Simulation summary

Sr<sub>3</sub>MnO (Pm-3m) | vdW-DF2 | density of states within about 0.2 eV of the Fermi level 0.949 states/eV per atom | shear modulus (Hill average) 19.54 GPa | Young's modulus (Hill average) 49.29 GPa | elastic constant C11 52.16 GPa | elastic constant C12 25.46 GPa | elastic constant C44 25.23 GPa
HfTaSnSe<sub>6</sub> (Cm) | rev-vdW-DF2 | formation energy -0.80 eV/atom
MgPd<sub>4</sub>O<sub>8</sub> (R-3m), +3.6% shear strain between [11-20] and [1-100] | r2SCAN meta-GGA (remark: doubtful: the cells may differ in a second way, such as a distortion that only some of them made, so their differences needn't come from the stated change) | density of states within about 0.4 eV of the Fermi level 0.438 states/eV per atom
Au<sub>4</sub>AgSb (C2/m) | DFT-LDA | calculated band gap 0.00 eV
A15 Nb3Si (Pm-3n), -2.25% biaxial strain in the (001) plane | DFT (PBEsol) | volume 15.7 Å³/atom; vs lab value: unstrained Nb3Si (Pm-3m): volume = 18.79 Å³/atom (diffraction)
UGe<sub>2</sub> (uranium digermanide) (Cmmm) | HSEsol | net magnetic moment 0.64 μB/atom; vs lab value: saturation moment per atom = 0.4667 μB (orthorhombic, ferromagnetic)
RbCr<sub>5</sub>S<sub>8</sub> (C2/m) | r2SCAN meta-GGA | net magnetic moment 1.07 μB/atom
Ga<sub>3</sub>AlP<sub>2</sub>As<sub>2</sub> (Fmm2), +1.5% biaxial strain in the (100) plane | PET-MAD-S 1.6+D3(BJ) (machine-learned potential) | energy relative to the unstrained cell 4.836 meV/atom | mean in-plane stress, positive in tension 2.360 GPa
VTiNbS<sub>6</sub> (Cm), -2.25% uniaxial strain along [010], other dimensions held | HSE06+D3(BJ) | largest spin moment on one atom 1.383 μB
BaSrAu<sub>2</sub>S<sub>2</sub>Cl<sub>2</sub> (P4mm) | RS-DDH | calculated smallest direct gap 1.641 eV
C<sub>4</sub>H<sub>6</sub>Te<sub>4</sub> (P2<sub>1</sub>/c) | r2SCAN+D3(BJ) | mean distance from the Te site to its first shell of neighbours 2.119 Å
Ba<sub>2</sub>HfMoO<sub>6</sub> (Fm-3m) | r2SCAN meta-GGA | volume 13.8 Å³/atom
C15 uranium dialuminide | WC | density of states within about 0.2 eV of the Fermi level 1.741 states/eV per atom | spin polarisation near the Fermi level 31.55 % | largest spin moment on one atom 1.840 μB
Pd<sub>7</sub>Al (I4/mmm), -1.6% biaxial strain in the (001) plane | r2SCAN meta-GGA (remark: doubtful) | energy relative to the unstrained cell 3.725 meV/atom
In<sub>2</sub>Se (indium(I) selenide) (Pnnm), at 2 GPa | DFT (PBEsol) | volume 26.0 Å³/atom
Zr<sub>3</sub>In<sub>2</sub>S<sub>6</sub> (C2/m), -2.25% biaxial strain in the (010) plane | r2SCAN meta-GGA | longest distance from S to its first shell of neighbours 2.603 Å | strain normal to the (010) plane 0.925 %
LT-TiPtGe | TASK | calculated smallest direct gap 2.124 eV
Ni<sub>2</sub>AgCu<sub>5</sub> (C2/m), +1% biaxial strain in the (010) plane | r2SCAN meta-GGA | net magnetic moment 0.10 μB/atom
Hf<sub>2</sub>Mn (C2/m), on the lattice of Hf2Mo | HSE12s | net magnetic moment 1.35 μB/atom
Sr<sub>4</sub>Hf<sub>3</sub>O<sub>10</sub> (I4/mmm) | MGGAC | mean electron effective mass 0.51 m_e
Y<sub>2</sub>CoPt<sub>3</sub>Si<sub>4</sub> (P-4m2) | SevenNet-l3i5 (machine-learned potential) | elastic constant C44 43.47 GPa | Poisson's ratio (Hill average) 0.384 | longitudinal speed of sound in a polycrystal 4.669 km/s | transverse speed of sound in a polycrystal 2.026 km/s | elastic Debye temperature 266.3 K
CoPtAg2Al4 (P4mm) | HSE06 hybrid DFT | formation energy -0.43 eV/atom
Ba<sub>2</sub>MnP<sub>2</sub>O<sub>8</sub> (C2/m), +0.8% biaxial strain in the (001) plane | r2SCAN meta-GGA (remark: doubtful) | hole mass (harmonic mean over directions) 1.944 m_e
C<sub>10</sub>H<sub>6</sub>B<sub>2</sub>F<sub>4</sub>N<sub>4</sub> (C2/m), at 6 GPa | rMS-RPBEl | calculated smallest direct gap 3.846 eV
Co<sub>4</sub>NiVS<sub>8</sub> (R3m), +1% biaxial strain in the (0001) plane | HSE06 hybrid DFT (remark: doubtful: the step to a band edge, which was taken from another method's bands, may not hold here) | calculated band gap 0.20 eV
TaW<sub>3</sub>Se<sub>5</sub>Te<sub>3</sub> (P3m1) | rVV10 | density 8.825 g/cm³ | mean distance to the nearest neighbour 2.649 Å | lattice constant a 3.495 Å | lattice constant c 26.86 Å | mean distance from the Ta site to its 6 nearest neighbours 2.715 Å
C<sub>2</sub>N<sub>2</sub>S (Pbca), +1% biaxial strain in the (100) plane | HSE06+D3(BJ) | mean electron effective mass 1.57 m_e
Al4PAsBiSb (Pm) | vdW-DF3-opt2 | mean electron effective mass 0.09 m_e
Ag3NbSe2Te2 (Fmm2) | r2SCAN+rVV10+SOC | volume 25.9 Å³/atom
Ta<sub>2</sub>V (I4/mmm) | PBEsol+DMFT | largest lasting moment of a d shell in the paramagnet 0.462 μB | largest instantaneous moment of a d shell 1.890 μB | mass enhancement of the quasiparticles 1.215
NiVO4 (P2/c), at 6 GPa | PBEsol+DMFT | calculated band gap 0.00 eV
mu-Ta<sub>7</sub>Co<sub>6</sub>, +1% uniaxial strain along [0001] | r2SCAN meta-GGA | volume 14.1 Å³/atom